Simulation summary

MgRh4NiIn2 in P4/mmm, neutral Rh vacancy, 32-atom cell
functional: DFT (r2SCAN)
near-Fermi-level density of states (DOS, window half-width ≈ 0.4 eV): 0.496 states/eV per atom
spin polarisation of the electronic states near the Fermi level: -32.74 %
total magnetization of the cell: 7.428 μ_B
largest single-site spin moment (m_max): 1.128 μ_B

GaBSb2 in R3m
functional: rev-vdW-DF2
near-Fermi-level density of states (DOS, window half-width ≈ 0.4 eV): 0.100 states/eV per atom

TaTiCN in R3m
functional: DFT (PBEsol)
average volume per atom: 10.2 Å³/atom

inverse Heusler CoMn2Sb(110) slab, 4.2 Å thick film
functional: DFT-LDA
electron work function: 4.21 eV

γ′-Co4N, Fe_Co center (12-fold site), 1 out of 32
functional: OFR2
remark: doubtful: it includes the strain energy of another functional's geometry
substitution energy: -0.50 eV

iron sulfide (Fe3S4) in C2/m
functional: DFT (PBEsol)
remark: doubtful: it relaxed to a cell whose proportions differ from the given one's by over 8%
average volume per atom: 12.5 Å³/atom
expt.: Fe3S4 (R-3m): volume 17.13 Å³/atom (diffraction)

zinc hafnium oxide (Zn2HfO4) in Pbam, Ta_Hf center, 1 out of 4
functional: DFT-LDA
remark: doubtful: the moment doesn't fit the electron count, so bands are partly filled on this k-mesh
total magnetization of the cell: 0.562 μ_B
largest single-site spin moment (m_max): 0.403 μ_B

T-NbYO4(001) slab, 5.4 Å thick film
functional: SCAN+rVV10
ionization energy: 7.60 eV